Calculated properties

PbTiO₃ (lead titanium oxide) (#99), +2.25% biaxial strain in the (001) plane
functional: GGA-PBEsol
strain component in the direction normal to (001): -4.387 %

zinc-blende CdTe (#216)
functional: revPBE+D3(BJ)
V/N: 34.1 Å³/atom
measured: volume = 34.01 Å³/atom (diffraction)

TaMo₂ intermetallic (#164), on the lattice of WMo2
functional: DFT-LDA
electronic density of states near the Fermi level (within about 0.2 eV): 0.496 states/eV per atom
Fermi-surface average of vF: 7.828 10⁵ m/s

A15 Ta₃Si
functional: GGA-PBEsol
V/N: 16.3 Å³/atom

ordered TiTa₀.₅Nb₀.₅C₂ (#123)
functional: r²SCAN
bulk modulus K: 297 GPa

Li₂CN₂ (#139), +1% uniaxial strain along [001]
functional: GGA-PBE
conduction-band effective mass: 0.75 mₑ

ordered ScSb₀.₅P₀.₅ (#123)
functional: GGA-PBE
V/N: 22.2 Å³/atom

AgAuSn intermetallic (#139)
functional: PET-OMAD-S (machine-learned potential)
remark: without LO-TO splitting
ω_max(Γ): 148 cm-1

A15 V3As (Pm-3n)
functional: DFT-LDA
V/N: 12.5 Å³/atom

V (Im-3m)
functional: GGA-PBEsol
electronic density of states near the Fermi level (within about 0.2 eV): 1.748 states/eV per atom
Fermi-surface average of vF: 4.057 10⁵ m/s

rock-salt ScN (Fm-3m), at 6 GPa
functional: r²SCAN+rVV10
V/N: 11.1 Å³/atom
measured: ScN (Fm-3m) at ambient pressure: volume = 10.94 Å³/atom (diffraction)

wurtzite BP (P63mc)
functional: GGA-PBEsol
bulk modulus K: 170 GPa
measured: BP (F-43m): bulk modulus = 173 GPa

rock-salt NaBr
functional: GGA-PBEsol
V/N: 25.9 Å³/atom
measured: volume = 26.64 Å³/atom (diffraction)

Li2RhGa (F-43m)
functional: GGA-PBEsol
remark: without LO-TO splitting
ω_max(Γ): 444 cm-1

hcp Ag (#194)
functional: WC
electronic density of states near the Fermi level (within about 0.2 eV): 0.272 states/eV per atom
Fermi-surface average of vF: 13.25 10⁵ m/s
Drude ħω_p (rms average over x, y and z): 9.177 eV
ab-plane unscreened plasma frequency: 9.191 eV
c-axis Drude plasma frequency: 9.149 eV
product of resistivity and electron mean free path, averaged over directions: 8.300 10⁻¹⁶ Ω m²
measured: Ag (Fm-3m): plasma energy = 9.1 eV (Drude, interband term separate), plasma energy = 9.17 eV (Drude fit to measured dielectric function), plasma energy = 9 eV

GaAl₂PSb₂ (#8), on the lattice of GaAl2AsSb2
functional: GGA-PBEsol
mean nearest-neighbour distance: 2.500 Å
mean bond length between the P site and its 4 nearest neighbours: 2.437 Å